- monoclinic AuCu (space group C2/m): HSEsol volume 14.3 Å³ per atom; vs measured: AuCu (P4/mmm): volume = 14.39 Å³/atom (diffraction)
- tetragonal AuCu2PSe4 (space group I-42m): vdW-DF-cx formation energy 0.09 eV per atom
- orthorhombic Mg5S3SeTe (space group Imm2), at 0.5 GPa: r2SCAN meta-GGA calculated band gap 2.28 eV
- rhombohedral Mg2Cd5Te7 (space group R3m): DFT (PBEsol) bulk modulus 40 GPa
- monoclinic Co2Fe3 (space group C2/m), +1.2% biaxial strain in the (001) plane: N12 magnetic moment 2.17 μB per atom
- cubic tetracobalt nitride (Co4N) (space group Pm-3m), +2.4% biaxial strain in the (001) plane, other dimensions held: r2SCAN meta-GGA lowest optical phonon at the zone centre (negative if imaginary) 114.4 cm⁻¹
- cubic Zr3Pd (space group Pm-3n): PBEsol+DMFT largest lasting moment of a d shell in the paramagnet 0.020 μB, largest instantaneous moment of a d shell 0.833 μB, mass enhancement of the quasiparticles 1.003
- monoclinic MgAs2O6 (space group C2/m), on the lattice of MgV2O6: HSE06 hybrid DFT calculated band gap 3.84 eV
- tetragonal NiAgTe (space group P4/nmm): r2SCAN meta-GGA phonon-limited resistivity at 300 K 47.7 μΩ cm
- tetragonal Rb2NaLuF6 (space group I4/m): SevenNet-l3i5 (machine-learned potential) (remark: without LO-TO splitting) highest zone-center phonon 481 cm⁻¹
- rhombohedral Zr2CO (space group R-3m): HSE06 hybrid DFT formation energy -1.91 eV per atom
- trigonal InAl3As2P2 (space group P3m1): HSE06 hybrid DFT volume 23.0 Å³ per atom
- TaS2 (space group R-3m), -2.4% biaxial strain in the (0001) plane: HSE06+D3(BJ) lowest optical phonon at the zone centre (negative if imaginary) 248.5 cm⁻¹
- trigonal MgYAlGe2 (space group P3m1): DFT-LDA density of states within about 0.2 eV of the Fermi level 0.169 states/eV per atom
- rhombohedral ZnAlPS (space group R3m), +2% biaxial strain in the (10-10) plane: PBEsol on HSE06 bands with spin–orbit coupling (remark: doubtful) electron mobility at 300 K (mean over directions) 200.0 cm²/(V s), electron mobility at 300 K (in the strained plane, on average) 217.8 cm²/(V s), electron mobility at 300 K (normal to the strained plane) 164.4 cm²/(V s), hole mobility at 300 K (mean over directions) 90.92 cm²/(V s), hole mobility at 300 K (in the strained plane, on average) 43.80 cm²/(V s), hole mobility at 300 K (normal to the strained plane) 185.2 cm²/(V s)
- triclinic Ag4S3O3 (space group P1), -2% biaxial strain in the (100) plane: evGW0@r²SCAN (remark: doubtful) calculated smallest direct gap 0.686 eV